First-principles data

compound & space group & case & functional & remark & result & measured \\
\hline
cadmium indium aluminum oxide CdInAlO$_{4}$ & R3m, rhombohedral & (0001) plane strained biaxially by +0.75% & GGA-PBEsol & - & lowest ω$_{opt}$(Γ) (< 0 if imaginary) 69.07 cm^-1 & - \\
ordered Hf$_{0.25}$Zr$_{0.25}$Ti$_{0.5}$S$_{2}$ & Pmm2, orthorhombic & - & MACE-MPA-0 (machine-learned potential) & - & lowest ω$_{opt}$(Γ) (< 0 if imaginary) -127.1 cm^-1 & - \\
zirconium molybdenum nitride ZrMoN$_{2}$ & P$\bar{6}$, hexagonal & - & GGA-PBE & - & DOS within ~0.4 eV of E$_{F}$ 0.193 states/eV per atom & - \\
ordered Sn$_{0.25}$Si$_{0.25}$Ge$_{0.5}$ & P$\bar{4}$m2, tetragonal & +1.5% (100) biaxial strain, out-of-plane dimension fixed & SevenNet-l3i5 (machine-learned potential) & - & strain energy E$_{s}$ 4.985 meV per atom; mean in-plane normal stress in the tension-positive convention 2.044 GPa & - \\
alpha-CsReO$_{4}$ & I4$_{1}$/amd, tetragonal & - & GGA-PBEsol & - & volume 21.3 Å³ per atom & - \\
ordered In$_{0.5}$Ga$_{0.5}$Bi & P$\bar{4}$m2, tetragonal & - & PBE+D3(BJ) & - & volume 35.0 Å³ per atom & - \\
ordered Hf$_{0.5}$Zr$_{0.5}$Si$_{0.5}$Ge$_{0.5}$ & Pm, monoclinic & - & rev-vdW-DF2 & - & formation energy -0.80 eV per atom & - \\
lanthanum lutetium fluoride LaLuF$_{6}$ & P2/m, monoclinic & +0.8% [010] uniaxial strain & GGA-PBE & - & strain energy E$_{s}$ 0.162 meV per atom; tension-positive uniaxial stress 0.794 GPa & - \\
ThNiSn & F-43m & - & r²SCAN & without LO-TO splitting & highest optical phonon frequency at Γ 153 cm^-1 & - \\
lutetium tantalum oxide LuTaO$_{4}$ & P2/c, monoclinic & - & GGA-PBE & - & energy relative to the Pc phase -30.26 meV per atom & - \\
yttrium indium arsenide Y$_{2}$InAs$_{3}$ & P$\bar{6}$m2, hexagonal & - & GGA-PBE & doubtful: it includes the strain energy of another functional's geometry & formation energy -0.87 eV per atom & - \\
ordered GaTe$_{0.5}$Se$_{0.5}$ & R3m, rhombohedral & (0001) plane strained biaxially by -2.4% & HSE06@PBE & - & calculated min. direct gap 1.609 eV & GaTe0.5Se0.5 (alloy, monoclinic, C2/m): band gap = 1.8 eV (nanostructure, photoluminescence) \\